Q: What does HSE06+D3(BJ) give for As-site Sn (SnAs) in Sb3AsSe6 [P21/m] (1/4 substitution)?
A: The computed widest gap near the Fermi level is 0.595 eV and the computed gap between filled and empty levels is 0.000 eV.

As measured, undoped CdZn5Se6 (alloy, F-43m) has a band gap of 2.43 eV (295 K, free-exciton photoluminescence).
Task: estimate the HSE06 result for Zn-site Fe (FeZn) (site 1 of 3) in CdZn5Se6 [C222] (1/10 substitution).
Answer: computed widest gap near the Fermi level 2.155 eV, computed gap between filled and empty levels 2.155 eV, net spin moment of the cell 4 μB and largest spin moment on one atom 3.547 μB

Q: What does LC-ωPBE give for Se-site P (PSe) (next to 3 Ge) in ordered Sn0.5Ge0.5SSe [P3m1] (1/8 substitution) (remark: doubtful)?
A: The computed widest gap near the Fermi level is 4.930 eV and the computed gap between filled and empty levels is 4.930 eV.

Task: estimate the DD-RSH-CAM result for LuF3 [Pm-3m].
Answer: computed widest gap near the Fermi level 13.90 eV and computed gap between filled and empty levels 13.90 eV

Q: What does BEEF-vdW give for Te-site P (PTe) (next to 5 La and 1 Te) in La3NTe3 [C2/m] (P doping level: 8.33%)?
A: The computed widest gap near the Fermi level is 0.456 eV and the computed gap between filled and empty levels is 0.456 eV.

Task: estimate the RS-DDH result for Bi-site Zn (ZnBi) in Cs2LaBiSe4 [P2/m] (1/4 substitution) (remark: doubtful: the k-mesh, or the interpolation on it, may be too coarse).
Answer: computed widest gap near the Fermi level 2.497 eV and computed gap between filled and empty levels 0.051 eV

Task: estimate the HSE06 result for Si substituting for P (site 1 of 2) in BaCoP2O7 [P-1] (1 in 12) (remark: doubtful).
Answer: computed widest gap near the Fermi level 2.135 eV

When undoped ZnGeN2 (Pna21) is measured, the band gap is 3.2 eV.
Task: estimate the HSE06 result for Zn-site Ag (AgZn) in orthorhombic ZnGeN2 (1/8 substitution).
Answer: computed widest gap near the Fermi level 1.823 eV, computed gap between filled and empty levels 0.528 eV, net spin moment of the cell 1 μB and largest spin moment on one atom 0.305 μB

Task: estimate the HISS result for Ga-site Sn (SnGa) in a sheet of GaSF (1/12 substitution).
Answer: computed widest gap near the Fermi level 2.285 eV, computed gap between filled and empty levels 1.638 eV, net spin moment of the cell 1 μB and largest spin moment on one atom 0.177 μB

Q: What does AK13 give for Mg2Al3GaO8 [Cm]?
A: The computed widest gap near the Fermi level is 5.578 eV and the computed gap between filled and empty levels is 5.578 eV.

As measured, undoped SiSe2 (phase not stated) has a band gap of 2.4 eV.
Q: What does HSE06+D3(BJ) give for Si-site W (WSi) in orthorhombic SiSe2 (1/16 substitution) (remark: doubtful)?
A: The computed widest gap near the Fermi level is 1.434 eV.

Task: estimate the HSE06 result for Hg-site Ag (AgHg) in HgGa2Se3Te [P1] (1/5 substitution).
Answer: computed widest gap near the Fermi level 1.267 eV, computed gap between filled and empty levels 0.146 eV, net spin moment of the cell 1 μB and largest spin moment on one atom 0.280 μB